{"compound": "GeBi₂Te₄", "space_group": "R3̄m, No. 166", "system": "freestanding sheet, 1 layer", "method": "vdW-DF-C09", "IP [eV]": 5.24}
{"compound": "Pb₂TeO₅", "space_group": "C2/c, No. 15", "system": "neutral O-site vacancy (site 2 of 3), 32-atom cell", "method": "HSE06@PBE", "computed maximum bandgap in the neighbourhood of the Fermi energy [eV]": 3.113, "computed energy of the lowest unoccupied state relative to the highest occupied state [eV]": 3.113}
{"compound": "cubic SrTiO3", "space_group": "Pm-3m", "method": "vdW-DF-C09", "atomic volume [Å^3/atom]": 11.9, "expt.": "volume = 11.85 Å³/atom (diffraction)"}
{"compound": "Pd3CuSn4", "space_group": "P-3m1", "system": "(10-10) surface, 10.7 Å film", "method": "PBE", "surface energy γ [J m⁻²]": 0.82}
{"compound": "BAlN₂", "space_group": "P3m1, No. 156", "method": "PBE", "atomic volume [Å^3/atom]": 8.3}
{"compound": "WMoTe₄", "space_group": "Pm, No. 6", "system": "freestanding sheet, 1 layer", "method": "LDA", "WF [eV]": 4.57}
{"compound": "TiSiGe (100) surface", "space_group": "C2/m, No. 12", "system": "20.6 Å film", "method": "PBEsol", "electronic DOS in a window of about ±0.2 eV centered on the Fermi energy [states/eV per atom]": 0.342}
{"compound": "rutile TiO₂ (100) surface", "space_group": "P4₂/mnm, No. 136", "system": "9.2 Å film", "method": "PBE+U", "IP [eV]": 7.73, "expt.": "TiO2 (P42/mnm): ionisation energy = 7.36 eV (single crystal, (001) face, photoelectron spectroscopy)"}